CoNiSi₂ in #99 by LDA -> calculated density 6.592 g cm⁻³, mean NN distance 2.318 Å, a-axis lattice constant 3.061 Å, unit cell dimension c 4.671 Å, average distance from the Co site to its 6 nearest neighbors 2.322 Å
Re2SeTe3 in P3m1 by rev-vdW-DF2 -> calculated density 9.431 g cm⁻³, mean NN distance 2.647 Å, a-axis lattice constant 3.590 Å, unit cell dimension c 13.16 Å, average distance from the Re site to its 6 nearest neighbors 2.661 Å
ScLaCrGa₆ in #216 by PBE -> calculated density 6.288 g cm⁻³, mean NN distance 2.635 Å, a-axis lattice constant 8.841 Å, average distance from the Sc site to its 12 nearest neighbors 3.138 Å
copper scandium oxide in #123 by PBE+D3(BJ) -> calculated density 5.599 g cm⁻³, mean NN distance 2.038 Å, a-axis lattice constant 3.846 Å, unit cell dimension c 2.818 Å, average distance from the Sc site to its 4 nearest neighbors 2.384 Å
In₂NSb in #160 by PBE -> calculated density 6.106 g cm⁻³, mean NN distance 2.375 Å, a-axis lattice constant 3.971 Å, unit cell dimension c 21.83 Å, average distance from the Sb site to its 4 nearest neighbors 2.847 Å
MnNiGeSn in #216 by PBE -> calculated density 7.524 g cm⁻³, mean NN distance 2.796 Å, a-axis lattice constant 6.457 Å, average distance from the Ge site to its 8 nearest neighbors 2.796 Å
VTa₃Si₄ in #47 by r2SCAN -> calculated density 9.774 g cm⁻³, mean NN distance 2.561 Å, a-axis lattice constant 3.512 Å, lattice constant b 3.689 Å, unit cell dimension c 9.260 Å, average distance from the V site to its 12 nearest neighbors 2.713 Å
HfSnSi₂O₈ in #143 by PBE -> calculated density 3.281 g cm⁻³, mean NN distance 1.755 Å, a-axis lattice constant 5.362 Å, unit cell dimension c 9.784 Å, average distance from the Hf site to its 4 nearest neighbors 1.943 Å
MgCu2-type SrAl2 in Fd-3m by r2SCAN -> calculated density 3.332 g cm⁻³, mean NN distance 3.090 Å, a-axis lattice constant 8.265 Å, average distance from the Sr site to its 16 nearest neighbors 3.464 Å; vs lab value: a = 8.325 Å; SrAl2 (orthorhombic, Imma): density 3.12 g/cm³
YSc₂AlN₄ in #119 by PBEsol -> calculated density 4.737 g cm⁻³, mean NN distance 2.175 Å, a-axis lattice constant 4.542 Å, unit cell dimension c 8.898 Å, average distance from the Al site to its 6 nearest neighbors 2.226 Å
Fe₄Co in #69 by PBEsol -> calculated density 8.591 g cm⁻³, mean NN distance 2.416 Å, a-axis lattice constant 2.790 Å, lattice constant b 3.955 Å, unit cell dimension c 19.78 Å, average distance from the Co site to its 8 nearest neighbors 2.416 Å
Hg₂Sb₂Te₅ in #164 by PBE+D3(BJ) -> calculated density 8.046 g cm⁻³, mean NN distance 3.017 Å, a-axis lattice constant 4.302 Å, unit cell dimension c 16.52 Å, average distance from the Hg site to its 6 nearest neighbors 3.025 Å
L11 NiCu in #166 by PBEsol -> calculated density 9.451 g cm⁻³, mean NN distance 2.470 Å, a-axis lattice constant 2.470 Å, unit cell dimension c 12.19 Å, minimum distance from Ni to any other atom 2.470 Å
GePb₂ in #164 by PBE -> calculated density 7.322 g cm⁻³, mean NN distance 2.789 Å, a-axis lattice constant 4.664 Å, unit cell dimension c 11.73 Å, average distance from the Pb site to its 4 nearest neighbors 2.921 Å
Co2WCrO8 in P2 by PBE -> calculated density 6.926 g cm⁻³, mean NN distance 1.882 Å, a-axis lattice constant 4.369 Å, lattice constant b 5.418 Å, unit cell dimension c 4.880 Å, cell angle beta (conventional cell) 90.98 degrees
Mg₃Cu₃Bi₄ in #215 by PBE -> calculated density 6.643 g cm⁻³, mean NN distance 2.788 Å, a-axis lattice constant 6.502 Å, average distance from the Bi site to its 6 nearest neighbors 2.846 Å
zincblende cadmium sulfide in #216 by PBE -> calculated density 4.596 g cm⁻³, mean NN distance 2.569 Å, a-axis lattice constant 5.932 Å, average distance from the S site to its 4 nearest neighbors 2.569 Å; vs lab value: density 4.82 g/cm³ (cubic), a = 5.82 Å (zincblende, synthetic)
Cd4MgS3Te2 in I4mm by LDA -> calculated density 6.176 g cm⁻³, mean NN distance 2.627 Å, a-axis lattice constant 3.940 Å, unit cell dimension c 28.59 Å, average distance from the Mg site to its 5 nearest neighbors 2.731 Å
CdZnSe₂ in #8 by PBEsol -> calculated density 5.536 g cm⁻³, mean NN distance 2.491 Å, a-axis lattice constant 7.142 Å, lattice constant b 4.127 Å, unit cell dimension c 6.834 Å, cell angle beta (conventional cell) 90.00 degrees
Ga2PSb in P4/mmm by r2SCAN -> calculated density 5.927 g cm⁻³, mean NN distance 2.722 Å, a-axis lattice constant 3.878 Å, unit cell dimension c 5.444 Å, average distance from the Ga site to its 6 nearest neighbors 2.735 Å
MoCl₆ in #229 by r²SCAN+rVV10 -> calculated density 2.161 g cm⁻³, mean NN distance 2.291 Å, a-axis lattice constant 7.799 Å, mean distance between the Cl site and its first-shell neighbors 2.291 Å
AgGaSe2 in P3m1 by PBEsol -> calculated density 5.592 g cm⁻³, mean NN distance 2.439 Å, a-axis lattice constant 4.103 Å, unit cell dimension c 6.835 Å, average distance from the Ga site to its 4 nearest neighbors 2.509 Å; vs lab value: AgGaSe2 (chalcopyrite, I-42d): density 5.84 g/cm³ (X-ray)
Hg₄STe₂Se in #25 by r2SCAN -> calculated density 7.668 g cm⁻³, mean NN distance 2.684 Å, a-axis lattice constant 4.482 Å, lattice constant b 8.977 Å, unit cell dimension c 6.289 Å, average distance from the Hg site to its 4 nearest neighbors 2.742 Å
Ag₂CuIn in #31 by r2SCAN -> calculated density 9.671 g cm⁻³, mean NN distance 2.823 Å, a-axis lattice constant 4.627 Å, lattice constant b 5.018 Å, unit cell dimension c 5.829 Å, average distance from the In site to its 12 nearest neighbors 2.887 Å
TaTi₃Zn₂Si₂ in #67 by PBEsol -> calculated density 7.282 g cm⁻³, mean NN distance 2.711 Å, a-axis lattice constant 7.748 Å, lattice constant b 10.98 Å, unit cell dimension c 5.483 Å
ZrVS₃Se in #156 by PBE+D3(BJ) -> calculated density 4.440 g cm⁻³, mean NN distance 2.478 Å, a-axis lattice constant 3.474 Å, unit cell dimension c 11.36 Å, average distance from the V site to its 6 nearest neighbors 2.457 Å
Ca₂CdZnO₄ in #123 by PBEsol -> calculated density 5.353 g cm⁻³, mean NN distance 2.313 Å, a-axis lattice constant 4.646 Å, unit cell dimension c 4.626 Å, average distance from the Ca site to its 6 nearest neighbors 2.320 Å
RbLaRu₂O₆ in #123 by PBE -> calculated density 6.906 g cm⁻³, mean NN distance 2.127 Å, a-axis lattice constant 4.034 Å, unit cell dimension c 7.720 Å, average distance from the Rb site to its 12 nearest neighbors 2.930 Å
layered lithium chromium oxide in #166 by PBEsol (remark: not the ground state) -> calculated density 4.348 g cm⁻³, mean NN distance 2.023 Å, a-axis lattice constant 2.913 Å, unit cell dimension c 14.18 Å, average distance from the Li site to its 6 nearest neighbors 2.127 Å; vs lab value: a = 2.898, c = 14.423 Å
Ba₂TiZrO₆ in #123 by PBEsol -> calculated density 6.213 g cm⁻³, mean NN distance 2.169 Å, a-axis lattice constant 4.096 Å, unit cell dimension c 8.121 Å, average distance from the Ti site to its 6 nearest neighbors 2.010 Å
TiSi₂O₆ in #5 by PBE -> calculated density 2.413 g cm⁻³, mean NN distance 1.661 Å, a-axis lattice constant 9.493 Å, lattice constant b 5.037 Å, unit cell dimension c 5.759 Å, cell angle beta (conventional cell) 91.29 degrees
WRuCo6 in P-6m2 by PBE -> calculated density 11.57 g cm⁻³, mean NN distance 2.495 Å, a-axis lattice constant 5.091 Å, unit cell dimension c 4.083 Å, average distance from the Ru site to its 12 nearest neighbors 2.532 Å